CsC6HO4Cl2·2H2O (P21/c): calculated and measured properties

### Volume
| source | value | notes |
|---|---|---|
| measured | 13.11 Å³/atom | 293 K, diffraction |
| r2SCAN+rVV10 | 12.27 Å³/atom | calculated |